Q: What does GGA-PBEsol give for SnLi4SiP4 [Amm2]?
A: The enthalpy of formation is -0.17 eV atom⁻¹.

Q: What does GW (G₀W₀@PBE) give for cubic BaF2?
A: The computed energy band gap is 9.43 eV.
When it is measured, the band gap is 11.0 eV (cubic fluorite).

Task: estimate the PET-MAD-S 1.6 (machine-learned potential) result for Ru4NbMoTi2 [Pmmm] (-1.2% (100) biaxial strain).
Answer: average volume per atom 14.8 Å^3/atom

Task: estimate the HSE06+D3(BJ) result for ZnBeS2 [R3m] (+2% (0001) biaxial strain).
Answer: computed energy band gap 4.02 eV

Task: estimate the r2SCAN+rVV10 result for rutile-type FeF2 (shear strain of +3.38% between the [110] and [001] directions).
Answer: highest spin moment of any atom 3.408 μ_B
In the lab, unstrained FeF2 (rutile, P42/mnm) shows an ordered moment of 3.93 μB (single crystal, for Fe, high-energy nonresonant magnetic x-ray diffraction).

Q: What does GGA-PBEsol give for α-CsCl [Pm-3m] (-0.75% biaxial strain in the (111) plane)?
A: The static dielectric constant κ is 8.1.
When unstrained CsCl (Pm-3m) is measured, the static permittivity is 7.2 (infrared reflectivity oscillator fit).

Q: What does GGA-PBEsol give for AlZnMn2 [P4/mmm] (uniaxial strain ∥ [001]: +1.6%, transverse dimensions constant)?
A: The average nearest-neighbor distance is 2.607 angstrom, the shortest bond length from Mn to its first coordination sphere is 2.606 angstrom and the first-shell Mn bond distance (max.) is 2.706 angstrom.

Q: What does GGA-PBE give for Cd2OS [P3m1] (remark: doubtful: it includes the strain energy of another functional's geometry)?
A: The enthalpy of formation is -0.70 eV atom⁻¹.

Q: What does RPBE give for MnFePt2 [I-4m2] (-0.5% uniaxial strain along [001])?
A: The average DOS within approximately ±0.2 eV of the Fermi level is 0.637 states/eV per atom, the average electron speed at the Fermi level is 3.432 10⁵ m/s, the degree of spin polarisation around EF is 51.50 % and the highest spin moment of any atom is 3.561 μ_B.

Q: What does rev-vdW-DF2 give for Hf3S4Se2 [P-3m1] (-1% biaxial strain in the (0001) plane) (remark: without LO-TO splitting)?
A: The highest Γ-point phonon frequency is 330 1/cm.

Q: What does r²SCAN give for AlNO4 [P3121] (+1.5% shear strain between [0001] and [1-100])?
A: The computed energy band gap is 6.33 eV.

Task: estimate the PBE+D3(BJ) result for β-InSe.
Answer: average volume per atom 29.5 Å^3/atom

Task: estimate the rev-vdW-DF2 result for MoWSe4 [P-3m1].
Answer: average volume per atom 20.6 Å^3/atom

Task: estimate the GGA-PBEsol result for Mg2CaLi [P4/mmm] (remark: doubtful).
Answer: average DOS within approximately ±0.2 eV of the Fermi level 0.563 states/eV per atom

Task: estimate the GGA-PBEsol result for ScLuSi2O7 [C2].
Answer: incompressibility 157 GPa

Q: What does PBE+D3(BJ) give for cubic GaSb?
A: The incompressibility is 51 GPa.
When it is measured, the bulk modulus is 57.4 GPa (single crystal, 302 K, from single-crystal elastic constants).